{"compound": "tetragonal NaCuSe", "space_group": "P4/nmm", "method": "PBE+D3(BJ)+U", "remark": "without LO-TO splitting", "ω_max(Γ) [1/cm]": 197}
{"compound": "tetragonal LiBPbO4", "space_group": "I-4", "method": "DFT-PBE", "atomic volume [Å³ per atom]": 12.2}
{"compound": "orthorhombic Hf3P2Se2S", "space_group": "Amm2", "system": "at 6 gigapascals", "method": "PET-OMat-S (machine-learned potential)", "atomic volume [Å³ per atom]": 19.3}
{"compound": "tetragonal Li2MgNb2O7", "space_group": "I4/mmm", "method": "DFT (LDA)", "ΔHf [eV atom⁻¹]": -2.81}
{"compound": "orthorhombic CdHg2Te3", "space_group": "C222", "method": "DFT-PBEsol", "atomic volume [Å³ per atom]": 35.4}
{"compound": "cubic NbMnCoIn", "space_group": "F-43m", "system": "constrained to the NbMnCoAl lattice", "method": "DFT-PBEsol", "density of states at the Fermi level [states/eV per atom]": 0.165, "average Fermi velocity [10⁵ m/s]": 1.765}
{"compound": "TiPt7Si5Ge3", "space_group": "Pm", "method": "DFT-PBEsol", "shortest Pt–neighbor distance in the first coordination shell [Å]": 2.382, "maximum first-shell Pt–neighbour separation r_max [Å]": 3.098}
{"compound": "trigonal Nd2O2Se", "space_group": "P-3m1", "method": "r2SCAN+D3(BJ)", "atomic volume [Å³ per atom]": 19.0, "measured": "volume 19.12 Å³/atom (diffraction)"}
{"compound": "monoclinic H2CdO2", "space_group": "Cm", "system": "uniaxial strain ε = +1% along [100]", "method": "DFT-PBEsol", "atomic volume [Å³ per atom]": 9.8, "measured": "unstrained H2CdO2 (Cm): volume 9.85 Å³/atom (diffraction)"}
{"compound": "orthorhombic CoP4", "space_group": "Immm", "method": "DFT-PBEsol", "maximum first-shell Co–neighbour separation r_max [Å]": 2.317}
{"compound": "V2N", "space_group": "P42/mnm", "method": "GFN1-xTB (tight binding)", "lowest optical-branch frequency at the BZ center (negative for an imaginary mode) [1/cm]": -139.4}
{"compound": "trigonal GaAlNP", "space_group": "P3m1", "method": "DFT-PBEsol", "atomic volume [Å³ per atom]": 15.4}
{"compound": "tetragonal CsRbNaScF6", "space_group": "P42/mmc", "method": "PBE0", "remark": "doubtful: it includes the strain energy of another functional's geometry", "relative energy E_rel (reference: F-43m ordering) [meV atom⁻¹]": -1.053}
{"compound": "BiSbI6", "system": "free-standing 2D crystal, uniaxial ε = +2% along the shortest lattice translation", "method": "DFT-PBE", "computed smallest direct gap [eV]": 2.418}
{"compound": "rhombohedral TaAsBr", "space_group": "R3m", "system": "at 1 gigapascals", "method": "rev-vdW-DF2", "electronic DOS in a window of about ±0.2 eV centered on the Fermi energy [states/eV per atom]": 0.511}
{"compound": "HfSnSe2Te2", "system": "free-standing 2D crystal, -3% equibiaxial in-plane strain", "method": "DFT-PBE", "mean nearest-neighbour distance [Å]": 2.739, "vertical distance between the top and bottom atoms [Å]": 3.519, "shortest Sn–neighbor distance in the first coordination shell [Å]": 2.758, "maximum first-shell Sn–neighbour separation r_max [Å]": 2.948}